| compound | symmetry | case | experiment | theory | result |
|---|---|---|---|---|---|
| GeAs4 | R-3m | - | - | r2SCAN+rVV10 | D_calc 6.37 g/cc; ΔE vs. competing phases 175 meV atom⁻¹; E_coh 3.12 eV atom⁻¹; D(E_F) 0.42 per eV per atom |
| ZnAl2SiAs4 | I-4 | - | - | r2SCAN+rVV10 | D_calc 4.23 g/cc; ΔE vs. competing phases 17 meV atom⁻¹; E_coh 3.70 eV atom⁻¹ |
| GaSiAsSe (11-20) | R3m | - | - | r2SCAN+rVV10 | specific surface energy 1.11 J/m^2 |
| CaFeCoB6 | Imm2 | - | - | r2SCAN | G 155 GPa; Young's modulus of elasticity 373 GPa |
| Hf8C3N4 | C2/m | - | - | r2SCAN | D_calc 13.20 g/cc; ΔE vs. competing phases 25 meV atom⁻¹; E_coh 7.70 eV atom⁻¹; D(E_F) 0.18 per eV per atom |
| MgWO4 | C2 | - | - | r2SCANh | magnetic moment 0.00 Bohr magnetons per atom |
| BaSr4Ca | P-3m1 | - | - | r2SCAN | magnetic moment 0.00 Bohr magnetons per atom |
| TlInF6 | P1 | - | - | DD-r2SCANH with spin-orbit coupling | calculated bandgap energy 6.38 eV |
| Mo2O3 | Ia-3 | (111) surface | - | r2SCAN+U | specific surface energy 1.23 J/m^2 |
| Ni2SiO4 olivine | - | - | density 4.921 g/cm³ (olivine, from X-ray cell) | r2SCAN+U | D_calc 4.89 g/cc; ΔE vs. competing phases -8 meV atom⁻¹ |
| CsAu4Ga4 (100) | I4/m | - | - | r2SCAN | work function φ 2.69 eV |
| ordered GeSe0.5S0.5 | Pmc2_1 | - | GeSe0.5S0.5 (alloy, Pnma): band gap 1.38 eV (polarised absorption and photoreflectance) | derived from HSE06 and from r2SCAN's bands fitted to HSE06's (with spin-orbit coupling) | calculated electronic band gap E_g with SOC included 1.36 eV |
| HfS2 | P6_3/mmc | - | - | HSE06 | electron complexity factor (HSE06) 6.9; smallest principal electron effective mass (HSE06) 0.81 m_e; maximum eigenvalue of the electron effective mass tensor at the HSE06 level 0.98 m_e; minimum vertical separation between the two lowest conduction bands near the CBM (HSE06) 0.25 eV; assured electron complexity factor (HSE06) 6.9; assured electron density-of-states effective mass (HSE06) 3.33 m_e |
| SrGa2P2 | P6_3/mmc | - | - | r2SCAN | G 50 GPa; Young's modulus of elasticity 121 GPa |
| 1T-PdS2 (0001) | - | - | - | r2SCAN | specific surface energy 0.04 J/m^2 |
| Cu6Ge2HI7 | P3m1 | - | - | r2SCAN | calculated Kane energy at the minimum direct band gap 0.72 eV |